In4TeSeS2 (P3m1); PBE+D3(BJ); ΔH$_{f}$ -0.47 eV per atom
hexagonal diamond Si, +1% biaxial strain in the (10-10) plane; spline MEAM (force field); minimum optical phonon frequency ω$_{min}$ at the Γ point (imaginary modes negative) 166.1 1/cm
Sb$_{2}$Se$_{2}$Te (No. 166), -1.5% uniaxial strain along [1-100], other dimensions held; LDA (VWN) (remark: doubtful: the gap is so narrow that the bands may be crossed or inverted); computed minimum direct band gap 0.031 eV
YSc$_{2}$InN$_{4}$ (No. 119); GGA-PBEsol; harmonic mean of the directional hole effective masses 0.390 m_0
BaPtGe (P-6m2); MACE-MPA-0 (machine-learned potential); cell volume per atom 27.3 Å3/atom; vs experimental value: BaPtGe (P213): volume 25.59 Å³/atom (diffraction)
SnC (No. 194); rev-vdW-DF2; ΔH$_{f}$ 1.28 eV per atom
Cd$_{2}$Mg$_{2}$S$_{3}$Te (No. 47); r²SCAN; D$_{calc}$ 4.838 g/cm^3; avg. NN distance r$_{NN}$ 2.704 Å; lattice constant a 3.907 Å; lattice parameter b 5.569 Å; c-axis length 7.843 Å; average Mg-site bond length (6 nearest neighbors) 2.774 Å
Ba2Pd7Hg3O14 (C2/m), +1.2% uniaxial strain along [001]; GGA-PBE; cell volume per atom 14.6 Å3/atom; vs experimental value: unstrained Ba2Pd7Hg3O14 (C2/m): volume 13.79 Å³/atom (diffraction)
Sr$_{2}$TiSnO$_{6}$ (No. 87); HSE03 (remark: doubtful: the step to a band edge, which was taken from another method's bands, may not hold here); computed minimum direct band gap 4.191 eV
ScZnAlC$_{2}$ (No. 115), at 8 GPa; GGA-PBEsol; cell volume per atom 12.5 Å3/atom
GaAs (No. 216), on the lattice of GaP; PBEsol0; computed minimum direct band gap 2.467 eV; vs experimental value: unstrained GaAs (zincblende, F-43m): band gap 1.42 eV (298 K)
SrSc$_{2}$ZrO$_{6}$ (No. 121); GGA-PBEsol; D$_{calc}$ 4.926 g/cm^3; avg. NN distance r$_{NN}$ 2.129 Å; lattice constant a 5.510 Å; c-axis length 8.101 Å; average Sr-site bond length (20 nearest neighbors) 3.081 Å
Ba$_{2}$BiSbO$_{6}$ (No. 225); PBEsol+D3; computed VBM–CBM gap 1.41 eV
PbZnBiCl (No. 187), -1% biaxial strain in the (0001) plane; rev-vdW-DF2; electronic density of states near the Fermi level (within about 0.2 eV) 0.279 states/eV per atom; mean in-plane stress (negative in compression) -0.973 GPa
Ti$_{2}$RuAl (No. 123); BLYP; electronic density of states near the Fermi level (within about 0.2 eV) 0.921 states/eV per atom; Fermi-surface average of v$_{F}$ 2.640 10⁵ m/s
α-quartz SiO$_{2}$ (No. 154), +1.5% uniaxial strain along [0001]; MACE-MPA-0 (machine-learned potential); E$_{strained}$ − E$_{unstrained}$ 0.844 meV/atom; applied uniaxial stress (σ > 0 for tension) 1.364 GPa
LaAlO$_{3}$ (No. 140), -1% uniaxial strain along [001]; GGA-PBE; lattice constant a 5.412 Å; c-axis length 7.607 Å; D$_{calc}$ 6.376 g/cm^3; avg. NN distance r$_{NN}$ 2.039 Å; shortest bond length from O to its first coordination sphere 1.902 Å; maximum first-shell bond length around oxygen 1.929 Å; vs experimental value: unstrained LaAlO3 (rhombohedral perovskite, R-3c): density 6.51 g/cm³
GeTaVS6, sheet, +6% uniaxial strain in its plane, at right angles to a shortest lattice vector; GGA-PBEsol; ionization energy 5.64 eV
CdSn$_{3}$O$_{4}$ (No. 99); r²SCAN+rVV10 (remark: without LO-TO splitting); maximum zone-center phonon frequency (no LO-TO splitting) 546 1/cm
NiPdSi$_{2}$ (No. 4); PET-OMat-S (machine-learned potential); ΔH$_{f}$ -0.34 eV per atom
TiBi$_{2}$AlO$_{6}$ (No. 146), +1.5% shear strain between [11-20] and [0001]; GGA-PBEsol; avg. NN distance r$_{NN}$ 2.004 Å; shortest bond length from Bi to its first coordination sphere 2.348 Å; maximum first-shell bond length around bismuth 2.506 Å
Sn$_{2}$Ge$_{3}$ (No. 8); GFN1-xTB (tight binding); Θ$_{D}$ (elastic) 239.9 K
TiTa (Pmmn); GGA-PBEsol; computed VBM–CBM gap 0.00 eV
TaS$_{2}$, free-standing 2D crystal, +3% biaxial strain in its plane; GGA-PBEsol; minimum optical phonon frequency ω$_{min}$ at the Γ point (imaginary modes negative) 205.2 1/cm
MoNi2Al (Fm-3m); GGA-PBE (remark: without LO-TO splitting); maximum zone-center phonon frequency (no LO-TO splitting) 295 1/cm
PbPS$_{3}$, free-standing 2D crystal, +2% biaxial strain in its plane; HSE; computed minimum direct band gap 2.784 eV
HfReS$_{2}$Se$_{2}$ (No. 187), +1.2% biaxial strain in the (0001) plane; rev-vdW-DF2; cell volume per atom 21.6 Å3/atom
VMo$_{2}$N$_{3}$ (No. 194); SevenNet-0 (machine-learned potential) (remark: without LO-TO splitting); maximum zone-center phonon frequency (no LO-TO splitting) 662 1/cm
Eu2AuIn3 (Cmcm); PBE+U; ΔH$_{f}$ -0.56 eV per atom
In3GaAs4 (P-43m); B3LYP; computed VBM–CBM gap 0.65 eV; vs experimental value: In3GaAs4 (alloy, F-43m): band gap 0.57 eV (13 K, photoluminescence)
ZnIn$_{4}$GeN$_{6}$ (No. 8); SevenNet-0 (machine-learned potential) (remark: without LO-TO splitting); maximum zone-center phonon frequency (no LO-TO splitting) 603 1/cm
TiRuC (P-62m); PET-MAD-S 1.6 (machine-learned potential); elastic stiffness coefficient c$_{44}$ 141.0 GPa